{"formula": "CsVCl6", "sg": "F-43m, No. 216", "xc": "r2SCAN+SOC", "remark": "doubtful", "average electron effective mass [m_0]": 3.45}
{"formula": "BaPdI4O12", "sg": "P1, No. 1", "case": "F_O center (site 4 of 12), dopant: F, 8.33%", "xc": "DFT (LDA)", "remark": "doubtful", "calculated largest energy gap near the Fermi level [eV]": 0.763, "lab value": "undoped BaPdI4O12 (P1): band gap 1.97 eV (UV-vis diffuse reflectance)"}
{"formula": "Pd4Au3Sn(100)", "sg": "I4/mmm, No. 139", "case": "6.3 Å thick film", "xc": "DFT-r2SCAN", "average nearest-neighbour interatomic distance [Å]": 2.738, "height difference between the highest and lowest nuclei in the film [Å]": 4.526, "smallest interatomic separation [Å]": 2.666}
{"formula": "Sn2TiO4", "sg": "P42/mbc", "case": "Ta substituting for Sn, 1 in 8", "xc": "DFT-HSE06", "remark": "doubtful: it includes the strain energy of another functional's geometry", "ΔE_sub [eV]": 1.04}
{"formula": "GeSb2SeTe3", "sg": "Pm, No. 6", "case": "2D sheet, 1L", "xc": "DFT (LDA)", "remark": "doubtful: it includes the strain energy of another functional's geometry", "enthalpy of formation [eV/atom]": -0.09}
{"formula": "CdHgZnSe3", "sg": "Cm, No. 8", "xc": "SCAN+rVV10", "directionally averaged hole effective mass (harmonic mean) [m_0]": 0.116}
{"formula": "Hf5ScAu8", "sg": "Amm2, No. 38", "xc": "DFT-PBEsol", "enthalpy of formation [eV/atom]": -0.60}
{"formula": "SrLaAgSe3", "sg": "Cmcm, No. 63", "case": "V_Se^0 center (5-fold site), supercell size: 36 atoms", "xc": "rVV10", "calculated largest energy gap near the Fermi level [eV]": 0.829, "calculated energy gap between occupied and unoccupied states [eV]": 0.829}
{"formula": "LiNiH3", "sg": "R-3m, No. 166", "xc": "WC", "N(E) within ~0.4 eV of EF [states/eV per atom]": 0.140}
{"formula": "RbLiPbCl6", "sg": "P312", "case": "neutral Kr interstitial, 27-atom cell, from the pure elements", "xc": "revTPSS", "remark": "doubtful: it includes the strain energy of another functional's geometry", "formation energy E_f [eV]": 0.71}
{"formula": "RbBS2", "sg": "R-3c, No. 167", "xc": "DFT-HSE06", "enthalpy of formation [eV/atom]": -0.96}
{"formula": "Sc3CoRh2Pt6", "sg": "C2/m, No. 12", "xc": "MACE-MPA-0 (machine-learned potential)", "GH [GPa]": 85.78, "Young's modulus (Voigt–Reuss–Hill average) [GPa]": 223.1, "maximum zone-centre vibrational frequency of the computational cell [cm-1]": 240.8, "mixing energy relative to ScRhPt2 and ScCoPt2 in the P4/mmm structure [meV per atom]": 0.507, "Hill-averaged Poisson ratio": 0.300, "vL (polycrystal) [km/s]": 4.658}
{"formula": "MnCo2Al", "sg": "Fm-3m", "xc": "DFT-r2SCAN", "N(E) within ~0.4 eV of EF [states/eV per atom]": 0.696, "spin polarisation of the electronic states near the Fermi level [%]": 33.09, "largest atomic spin magnetic moment [Bohr magnetons]": 2.783}
{"formula": "Ta2RuAl3", "sg": "P63/mmc, No. 194", "case": "V_Ru^0 center, supercell size: 36 atoms", "xc": "MS1", "N(E) within ~0.4 eV of EF [states/eV per atom]": 0.635}
{"formula": "Nb6AgHg3", "sg": "Amm2, No. 38", "xc": "HISS", "N(E) within ~0.4 eV of EF [states/eV per atom]": 0.373, "mixing energy relative to Nb3Ag2 and Nb3Hg2 in the I4/mmm structure [meV per atom]": -23.46}
{"formula": "FePt4Ni3", "sg": "I4/mmm", "case": "(100) surface, 3.8 Å film", "xc": "EAM (force field)", "γ_surf [J m-2]": 2.62}